optB88-vdW run on In2AlNSb2(11-20) surface in P3m1, d_slab = 8.3 Å finished: calculated band gap = 0.2 eV
HSE06@PBE run on Ga2SeS in P3m1, two-dimensional (2D) nanosheet, 3 monolayers finished: calculated band gap = 2.1 eV
hybrid DFT (HSE06) run on ScAl3Ga4S12 in R3 finished: calculated band gap = 2.2 eV
HSE06@PBE run on gamma-yttrium pyrosilicate(010) surface in P2_1/c, d_slab = 10.8 Å finished: calculated band gap = 5.8 eV
hybrid DFT (HSE06) run on wurtzite aluminum nitride(10-10) surface, d_slab = 10.8 Å finished: calculated band gap = 3.9 eV [measured: bulk AlN (wurtzite, P63mc): band gap 6.23 eV]
DFT (LDA) run on AlNbO4 (aluminium niobate) in P2_1, (100)-oriented surface, d_slab = 14.6 Å finished: calculated band gap = 2.5 eV
PBE+D3(BJ) run on delta-gallium(II) selenide, two-dimensional (2D) nanosheet, 3 monolayers finished: calculated band gap = 1.3 eV [measured: GaSe (P63mc): band gap 3.0 eV (film, 2 layers, 77 K, scanning tunnelling spectroscopy)]
SCAN run on hcp titanium(0001) surface, d_slab = 13.9 Å finished: calculated band gap = 0.0 eV [measured: bulk Ti (P63/mmc): band gap 0 eV (a metal, no gap)]
revPBE+D3(BJ) run on In2SeS in P3m1, two-dimensional (2D) nanosheet, thickness 1 layer finished: calculated band gap = 1.8 eV
HSEsol run on SnGe5(001) surface in C2/m, film thickness: 10.7 Å, termination: H finished: calculated band gap = 1.1 eV
PBE+D4 run on stage-2 LiC12, two-dimensional (2D) nanosheet, thickness 1 layer finished: calculated band gap = 0.0 eV [measured: bulk LiC12 (P6/mmm): band gap 0 eV (a metal, no gap)]
HSEsol run on tellurantimony (antimony(III) telluride), two-dimensional (2D) nanosheet, thickness 1 layer finished: calculated band gap = 1.0 eV [measured: bulk Sb2Te3 (layered quintuple-layer structure, R-3m): band gap 0.2 eV (scanning tunneling spectroscopy)]
AM05 run on WMoGe2Si2 in P1 finished: calculated band gap = 0.0 eV
HSEsol run on ScInGa2O6 in R3 finished: calculated band gap = 4.1 eV
DFT-PBEsol run on CuAgBr2(11-20) surface in R3m, d_slab = 6.1 Å finished: calculated band gap = 1.4 eV
DFT-PBEsol run on ThIr3B2 in P6/mmm finished: calculated band gap = 0.0 eV [measured: band gap 0 eV (hP6 (CaCu5 type), a metal, no gap)]